Calculated properties

fluorite-type barium fluoride (110) surface, film 6.5 angstroms in thickness; HSE06; calculated band gap 7.01 eV [expt.: bulk BaF2 (Fm-3m): band gap 10.5 eV]
V4Al5 (001) surface (space group I4/mmm, #139), film 5.3 angstroms in thickness; HSE06; calculated band gap 0.00 eV
HfTi2Al2, slab model of the (100) surface, approximately 7 Å thick, indexed in the ordered unit cell, with Mg on the outermost Al sites; HSE06; calculated band gap 0.00 eV
NiAuSn3 (100) surface (space group P21/c, #14), film 13.1 angstroms in thickness; r2SCAN+rVV10; calculated band gap 0.00 eV
LaIrO4 (001) surface (space group P21/c, #14), film 11.1 angstroms in thickness; BLYP; calculated band gap 0.00 eV
Ru2Co5, slab model of the (0001) surface, ~14 Å thick ({111} of the parent cubic lattice), outermost Ru replaced by Cu; HISS; calculated band gap 0.00 eV
Co5Ga4Ge (space group P4/mmm, #123); HSE06; calculated band gap 0.00 eV
HfCoPt2 (space group I4/mmm, #139); PBEsol+DMFT; calculated band gap 0.00 eV
AuIn3, (100) film, about 10 Å thick, with Cu for the outermost In; HSE06; calculated band gap 0.00 eV
Ta4PtNi (101) surface (space group P4/mcc, #124), film 5.9 angstroms in thickness; r²SCAN; calculated band gap 0.00 eV
scheelite-type calcium molybdate (001) surface (space group I41/a, #88), film 8.5 angstroms in thickness; r2SCAN+rVV10; calculated band gap 3.75 eV [expt.: bulk CaMoO4 (tetragonal scheelite, I41/a): band gap 3.79 eV (powder, UV-vis diffuse reflectance)]
KPbBi (space group P63mc), (11-20) surface, 9.3 Å film; r²SCAN; calculated band gap 0.00 eV